At the PBE+SOC level, Rh (P = 5 GPa) shows a N(E) within ~0.2 eV of EF of 1.362 states/eV per atom and an average band velocity magnitude at EF of 5.759 10⁵ m/s.
According to DFT (PBE), Cd2SeTe in P3m1, No. 156 has a volume per atom of 33.0 Å^3/atom.
At the DFT (PBE) level, a two-dimensional structure of PbSnSSe (strained +2.25% along both in-plane axes) (remark: doubtful) shows an electron affinity (EA) of 3.00 eV.
At the DFT (PBEsol) level, Be2CdN2 in P-3m1, No. 164 (in the MgBe2N2 lattice) shows a conduction-band effective mass of 0.52 m₀.
At the MS2 level, CoIrRuTa in Pmmm, No. 47 shows a N(E) within ~0.2 eV of EF of 0.741 states/eV per atom and an average band velocity magnitude at EF of 4.035 10⁵ m/s.
According to AM05, CoLiAs in P4/nmm, No. 129 (remark: doubtful: it includes the strain energy of another functional's geometry) has a formation energy of -0.50 eV atom⁻¹.
At the PBE+U level, CrNa2F5 in C2/c, No. 15 shows a formation energy of -3.07 eV atom⁻¹.
According to SevenNet-0 (machine-learned potential), VTa3C4 in Pm-3m, No. 221 has a polycrystalline shear modulus in the Voigt-Reuss-Hill approximation of 122.5 GPa, a Hill-averaged Young's modulus of 327.7 GPa, a c11 of 618.8 GPa, a c12 of 194.2 GPa, a c44 of 83.37 GPa and a VRH Poisson's ratio of 0.337.
At the rev-vdW-DF2 level, wurtzite SnC shows a structural energy difference relative to the Imm2 form of -255.0 meV atom⁻¹.
At the rigid-ion Morse (force field) level, TiZrSr2O6 in P4/mmm, No. 123 (remark: without LO-TO splitting) shows a highest optical phonon frequency at Γ of 942 cm^-1.
At the DFT (PBEsol) level, ω-Nb (remark: without LO-TO splitting) shows a highest optical phonon frequency at Γ of 200 cm^-1.
According to r2SCAN meta-GGA, CoRu7 in Pmmm, No. 47 has a N(E) within ~0.2 eV of EF of 1.064 states/eV per atom, a spin polarization around the Fermi energy of -8.88 % and a largest on-site spin moment of 1.841 μ_B.
At the PBE+D3(BJ) level, Mo2SSe3 in P3m1, No. 156 (-1.5% (0001) biaxial strain) shows an εs of 14.4.
At the DFT (PBEsol) level, CdCr6Ge in Pm-3, No. 200 (under biaxial strain of +1.6% in the (001) plane, other dimensions fixed) shows a N(E) within ~0.2 eV of EF of 0.713 states/eV per atom, an E(ε) − E(0) of 8.943 meV atom⁻¹ and an average in-plane normal stress (+ tensile, − compressive) of 7.212 GPa.
According to DFT (PBE), SnGeSiN4 in Pm, No. 6 (under biaxial strain of +4.5% in the (100) plane, other dimensions fixed) has a directionally averaged hole effective mass (harmonic mean) of 1.407 m₀, an E(ε) − E(0) of 57.92 meV atom⁻¹ and an average in-plane normal stress (+ tensile, − compressive) of 14.45 GPa.
According to PET-OMAD-S (machine-learned potential), HfTa3Si8 in Amm2 has a minimum optical phonon frequency ω_min at the Γ point (imaginary modes negative) of 79.37 cm^-1.
According to GFN1-xTB (tight binding), Al2Ga2InP5 in R3m, No. 160 has a c44 of 31.10 GPa, a VRH Poisson's ratio of 0.286, an estimated Vickers hardness (empirical correlation) of 5.311 GPa, a longitudinal sound speed in the polycrystalline material of 5.881 km s⁻¹, a polycrystalline shear wave velocity of 3.219 km s⁻¹ and a Debye characteristic temperature from elastic data of 377.7 K.
According to DFT (PBEsol), YSc3B2N6 in Cm, No. 8 (-3% (100) biaxial strain) has a lattice parameter a of 12.37 Å, a lattice parameter b of 3.526 Å, a unit-cell edge length c of 7.791 Å, a density of 3.284 g/cm3, an avg. NN distance rNN of 1.675 Å and a shortest B nearest-neighbour distance of 1.322 Å.
According to DFT (PBEsol), In2GaAlSe6 in P-6m2 has a volume per atom of 24.3 Å^3/atom.
At the SevenNet-0+D3(BJ) (machine-learned potential) level, CdZnTe2 in R3m (-4.5% biaxial strain in the (0001) plane) shows an E(ε) − E(0) of 26.58 meV atom⁻¹ and an average in-plane normal stress (+ tensile, − compressive) of -3.086 GPa.
At the optB88-vdW level, AlBNSb in P3m1 (remark: doubtful: it includes the strain energy of another functional's geometry) shows a formation energy of 0.04 eV atom⁻¹.
At the WC level, Co2WMoTa4 in P4/mmm, No. 123 shows a N(E) within ~0.2 eV of EF of 0.639 states/eV per atom, a spin polarization around the Fermi energy of 45.89 % and a largest on-site spin moment of 1.067 μ_B.
According to DFT (PBEsol), SnGeSe2 in Cm, No. 8 has a ⟨d⟩ from the Se site to its 6 NNs of 2.886 Å.
According to SevenNet-l3i5 (machine-learned potential), Ta2YLaO8 in C2, No. 5 has a polycrystalline shear modulus in the Voigt-Reuss-Hill approximation of 59.10 GPa and a Hill-averaged Young's modulus of 154.8 GPa.
According to DFT (PBE), ZrHfSi2O8 in C222, No. 21 (-0.5% [100] uniaxial strain) (remark: without LO-TO splitting) has a highest optical phonon frequency at Γ of 868 cm^-1. Measurements on unstrained ZrHfSi2O8 (alloy, I41/amd) find a highest zone-centre phonon of 1014 cm⁻¹ (Raman spectroscopy).
At the LAK level, Ga4In2P3As3 in P3m1, No. 156 shows a directionally averaged hole effective mass (harmonic mean) of 0.226 m₀.
At the DFT (PBE) level, zinc-blende SiC (+0.75% (110) biaxial strain) shows a minimum optical phonon frequency ω_min at the Γ point (imaginary modes negative) of 760.0 cm^-1, an average high-frequency dielectric constant of 6.995 and a n_avg (long-wavelength limit, mean over directions) of 2.645. Experimentally, unstrained SiC (3C, F-43m) has an electronic permittivity of 6.52 (index squared extrapolated to zero photon energy, refractive index extrapolation) and a refractive index of 2.55.
According to r2SCAN+rVV10, tetragonal LaOBiS2 (-0.75% [110] uniaxial strain) has a minimum optical phonon frequency ω_min at the Γ point (imaginary modes negative) of -79.11 cm^-1.
According to DFT (PBEsol), HfSi4C5 in I-4 has a volume per atom of 11.3 Å^3/atom.
According to PBE0@PBE, In2AgLiS4 in I-4, No. 82 (in the LiAgIn2Se4 lattice) has a theoretical min. direct gap of 2.727 eV.
According to DFT-LDA, InGaPSb in Pm (+0.75% biaxial strain in the (001) plane) has a theoretical bandgap of 0.00 eV.
At the rSCAN level, SnHfNO in R3m, No. 160 (remark: doubtful: it includes the strain energy of another functional's geometry) shows a formation energy of -1.73 eV atom⁻¹.